1. MoNbTe₄, 2D form: PBEsol work function 5.03 eV
2. HfZr3O8 (space group P-4m2), +5.4% shear strain between [110] and [001]: PBEsol electron effective mass 0.83 m_e
3. InSb (space group P4/nmm): PBE+D3(BJ) volume 27.6 Å³/atom [lab value: InSb (F-43m): volume = 34.12 Å³/atom (diffraction)]
4. Ti₂GeO₃ (space group P6̄m2): PBEsol lattice constant a 2.850 Å, lattice constant c 9.296 Å, density 5.495 g/cm³, mean distance to the nearest neighbour 2.140 Å
5. ordered In₀.₂₅Al₀.₇₅N (space group P3m1): LDA calculated smallest direct gap 1.372 eV
6. SrZrCo4As4 (space group C2/m), spins ferromagnetic: PBE (remark: doubtful: it includes the strain energy of another functional's geometry) formation energy -0.42 eV/atom
7. Ta4Mo2RuCo (space group R-3m): MACE-MPA-0 (machine-learned potential) (remark: without LO-TO splitting) highest zone-center phonon 231 cm-1
8. Sc3AsS3 (space group R3m), on the lattice of Tl3AsS3: r2SCAN mean distance to the nearest neighbour 2.363 Å, mean distance from the Sc site to its 3 nearest neighbours 2.362 Å
9. GaPtOsMn (space group F4̄3m): PET-OMat-S (machine-learned potential) (remark: not the ground state) shear modulus (Hill average) 71.59 GPa, Young's modulus (Hill average) 192.1 GPa, elastic constant C11 251.5 GPa, elastic constant C12 177.3 GPa, elastic constant C44 110.9 GPa, Poisson's ratio (Hill average) 0.342
10. FePtNi (space group P3m1): PW91 volume 13.2 Å³/atom
11. NiCo₂RuSi₈ (space group C2/m): SevenNet-0 (machine-learned potential) volume 13.6 Å³/atom
12. YZnPO (space group R-3m), +1.6% biaxial strain in the (10-10) plane: PBEsol lattice constant a 3.834 Å, lattice constant c 30.47 Å, density 5.104 g/cm³, mean distance to the nearest neighbour 2.303 Å, shortest distance from Y to its first shell of neighbours 2.255 Å, longest distance from Y to its first shell of neighbours 2.304 Å [lab value: unstrained YZnPO (R-3m): a = 3.883 Å]
13. LuScO₃ (space group P3m1): PBEsol elastic constant C44 93.86 GPa, Poisson's ratio (Hill average) 0.394, longitudinal speed of sound in a polycrystal 5.386 km/s, transverse speed of sound in a polycrystal 2.256 km/s, elastic Debye temperature 336.1 K
14. Sn₂CuAg₅ (space group Pmm2), -3% uniaxial deformation along [100]: r2SCAN lattice constant a 4.577 Å, lattice constant b 5.992 Å, lattice constant c 5.249 Å, density 9.693 g/cm³, mean distance to the nearest neighbour 2.851 Å, shortest distance from Cu to its first shell of neighbours 2.816 Å
15. AgNaTe (space group P4/nmm): r2SCAN (remark: without LO-TO splitting) highest zone-center phonon 142 cm-1
16. Sn2S3Se (space group P3m1): PBE+D3(BJ) formation energy -0.48 eV/atom